First-principles data

crystal	symmetry	system	observed	method	remark	result
Fe2Co5	I4/mmm	-1.5% biaxial strain in the (001) plane, other dimensions held	-	LDA	doubtful	electronic density of states near the Fermi level (within about 0.2 eV) 1.518 states/eV per atom; electron spin polarization in an energy window around EF -6.13 %; largest local magnetic moment (spin contribution) 1.172 μ_B; strain energy 8.289 meV/atom; average in-plane normal stress (+ tensile, − compressive) -9.669 GPa
BaFe2P2	I4/mmm	-	-	PBEsol	-	electronic density of states near the Fermi level (within about 0.2 eV) 0.512 states/eV per atom
ordered W0.5Mo0.5N	#164	ε_[1-100] = -4.5%, uniaxial	-	PBEsol	-	electronic density of states near the Fermi level (within about 0.2 eV) 0.467 states/eV per atom; mean Fermi speed 7.022 10⁵ m/s
β′-CdAg	-	-	-	PBEsol+U	-	electronic density of states near the Fermi level (within about 0.2 eV) 0.246 states/eV per atom; mean Fermi speed 15.63 10⁵ m/s
orthorhombic CoSb2	-	-	-	r2SCAN	-	electronic density of states near the Fermi level (within about 0.2 eV) 0.294 states/eV per atom
hcp Al	-	-	Al (Fm-3m): shear modulus 25 GPa (approximate); Al (fcc, Fm-3m): Young's modulus 70 GPa	r2SCAN+rVV10	-	electronic density of states near the Fermi level (within about 0.2 eV) 0.390 states/eV per atom; mean Fermi speed 15.03 10⁵ m/s; GH 30.71 GPa; polycrystalline Young's modulus (Hill) 82.74 GPa; elastic stiffness constant C11 143.9 GPa; elastic stiffness constant C12 66.52 GPa
Ba2FeWO6	#225	+2% (001) biaxial strain	unstrained Ba2FeWO6 (I4/m): ordered moment 3.49 μB (for Fe, 10 K, neutron powder diffraction)	PBEsol	-	electronic density of states near the Fermi level (within about 0.2 eV) 0.256 states/eV per atom; electron spin polarization in an energy window around EF -100 %; largest local magnetic moment (spin contribution) 3.646 μ_B; strain energy 6.082 meV/atom; average in-plane normal stress (+ tensile, − compressive) 3.730 GPa
tetragonal CuZr2	-	-	-	r2SCAN	-	electronic density of states near the Fermi level (within about 0.2 eV) 0.553 states/eV per atom; mean Fermi speed 4.148 10⁵ m/s
NbMo	#166	-	-	RPBE	-	electronic density of states near the Fermi level (within about 0.2 eV) 0.931 states/eV per atom
PbSi7	#6	keeping the GeSi7 lattice	-	revTPSS	-	electronic density of states near the Fermi level (within about 0.2 eV) 0.092 states/eV per atom
Ni4AgZn5	#123	ε_[110] = +0.75%, uniaxial	-	LDA	-	electronic density of states near the Fermi level (within about 0.2 eV) 0.362 states/eV per atom
Ge3C	#115	ε_[100] = -1%, uniaxial	-	PBE	-	electronic density of states near the Fermi level (within about 0.2 eV) 0.125 states/eV per atom; strain energy 0.630 meV/atom; uniaxial stress (tension positive) -1.151 GPa
Sc2Ru3Ni3C2	#115	-2% (001) biaxial strain	-	PBE	-	electronic density of states near the Fermi level (within about 0.2 eV) 0.630 states/eV per atom; strain energy 12.56 meV/atom; average in-plane normal stress (+ tensile, − compressive) -8.195 GPa
LaNi2BiSi	#107	-	-	r2SCAN	-	electronic density of states near the Fermi level (within about 0.2 eV) 0.552 states/eV per atom
VNi2	#139	-	-	PBE	-	electronic density of states near the Fermi level (within about 0.2 eV) 0.777 states/eV per atom; mean Fermi speed 2.307 10⁵ m/s
fluorite PrO2	#225	-	ordered moment 0.6 μB (for Pr, low temperature, approximate value)	PBEsol+U	-	electronic density of states near the Fermi level (within about 0.2 eV) 1.142 states/eV per atom; mean Fermi speed 1.320 10⁵ m/s; electron spin polarization in an energy window around EF 100 %; largest local magnetic moment (spin contribution) 1.504 μ_B
CsPb4As3	P4/mmm	-	-	r2SCAN	-	electronic density of states near the Fermi level (within about 0.2 eV) 0.186 states/eV per atom
AuInSe2	#156	-	-	revPBE	-	electronic density of states near the Fermi level (within about 0.2 eV) 0.170 states/eV per atom
Pd3Sn2Sb2	#8	-	-	AM05	-	electronic density of states near the Fermi level (within about 0.2 eV) 0.359 states/eV per atom
RuCo2Si6	#164	-	-	WC	-	electronic density of states near the Fermi level (within about 0.2 eV) 0.349 states/eV per atom
Ge7C	#8	-	-	PBE+D3	-	electronic density of states near the Fermi level (within about 0.2 eV) 0.068 states/eV per atom
TaSn2S3Se3	P3m1	at 1 GPa	-	r2SCAN	-	electronic density of states near the Fermi level (within about 0.2 eV) 0.225 states/eV per atom
hcp Ru	P63/mmc	-	-	PBE	-	electronic density of states near the Fermi level (within about 0.2 eV) 0.838 states/eV per atom
FeB	Pnma	spins ferromagnetic	FeB (Pnma): ordered moment 1.1 μB (for Fe, 4 K, magnetisation)	PBE	-	electronic density of states near the Fermi level (within about 0.2 eV) 0.764 states/eV per atom; electron spin polarization in an energy window around EF -71.44 %; largest local magnetic moment (spin contribution) 1.249 μ_B